Calculated properties

Calculations on intermetallic PdCd3 (Pm-3m) with GGA-PBE yield a mean magnitude of the group velocity on the Fermi surface of 11.39 10⁵ m/s, a G_VRH of 23.46 GPa, a VRH Young's modulus of 64.30 GPa, a second-order elastic constant C11 of 97.83 GPa, a second-order elastic constant C12 of 74.91 GPa and a second-order elastic constant C44 of 37.76 GPa.
Calculations on intermetallic Ti2Ag (I4/mmm) (on the lattice of Zr2Ag) with optB88-vdW yield a mean magnitude of the group velocity on the Fermi surface of 2.859 10⁵ m/s.
With GGA-PBEsol, we obtain for hexagonal close-packed Ru a mean magnitude of the group velocity on the Fermi surface of 7.008 10⁵ m/s.
With GGA-PBE, we obtain for the europium manganese oxide EuMnO2 (R-3m) (-1% biaxial strain in the (0001) plane) (remark: not the ground state) a mean magnitude of the group velocity on the Fermi surface of 1.421 10⁵ m/s, a largest local spin magnetic moment μ_spin of 6.471 μ_B, an E_strained − E_unstrained of 1.732 meV per atom and a mean in-plane stress σ∥ (positive = tensile) of -1.980 GPa.
With GGA-PBE, we obtain for the barium zirconium oxide BaZrO2 (R3m) (-1% uniaxial strain along [0001]) a mean magnitude of the group velocity on the Fermi surface of 1.767 10⁵ m/s, an E_strained − E_unstrained of 0.638 meV per atom and a uniaxial tensile stress (negative in compression) of -0.797 GPa.
With r2SCAN meta-GGA, we obtain for PtCoOSe (R3m) (+1.5% uniaxial strain along [1-100]) a mean magnitude of the group velocity on the Fermi surface of 4.273 10⁵ m/s.
Calculations on intermetallic Ag2AlSn (P-6m2) with GGA-PBEsol yield a mean magnitude of the group velocity on the Fermi surface of 11.06 10⁵ m/s.
With DFT-LDA, we obtain for the gold gallium oxide AuGaO2 (P3m1) a mean magnitude of the group velocity on the Fermi surface of 1.296 10⁵ m/s.
Calculations on Mn2SeTe (P-6m2) (-1.2% uniaxial strain along [0001]) with GGA-PBEsol yield a mean magnitude of the group velocity on the Fermi surface of 3.234 10⁵ m/s, a largest local spin magnetic moment μ_spin of 3.652 μ_B, an E_strained − E_unstrained of 0.855 meV per atom and a uniaxial tensile stress (negative in compression) of -0.892 GPa.
Calculations on AlVGe2 (R3m) (at 5 GPa) with GGA-PBEsol yield a mean magnitude of the group velocity on the Fermi surface of 2.346 10⁵ m/s.
Calculations on hcp La (P63/mmc) (+1.6% biaxial strain in the (0001) plane, other dimensions held) with r2SCAN meta-GGA (remark: doubtful) yield a mean magnitude of the group velocity on the Fermi surface of 3.411 10⁵ m/s.
Calculations on AlInNSb (R3m) (on the lattice of InGaNSb) with SCAN (remark: doubtful) yield a mean magnitude of the group velocity on the Fermi surface of 4.493 10⁵ m/s.
Calculations on α-MnTe (P63/mmc) (-3% biaxial strain in the (0001) plane, other dimensions held) with GGA-PBEsol yield a mean magnitude of the group velocity on the Fermi surface of 3.390 10⁵ m/s and a largest local spin magnetic moment μ_spin of 3.765 μ_B. In the lab, unstrained MnTe (P63/mmc) shows an ordered moment of 4.62 μB (single crystal, for Mn, 2 K, single-crystal neutron diffraction).
With GGA-PBE, we obtain for hcp Cd (remark: doubtful) a mean magnitude of the group velocity on the Fermi surface of 12.94 10⁵ m/s.
With GGA-PBEsol, we obtain for intermetallic CaMgSn2 (P4/mmm) (on the lattice of CaZnSn2) (remark: doubtful) a mean magnitude of the group velocity on the Fermi surface of 6.805 10⁵ m/s.
With PW91, we obtain for the silver bismuth selenide AgBiSe2 (P4/mmm) (remark: doubtful) a mean magnitude of the group velocity on the Fermi surface of 3.659 10⁵ m/s.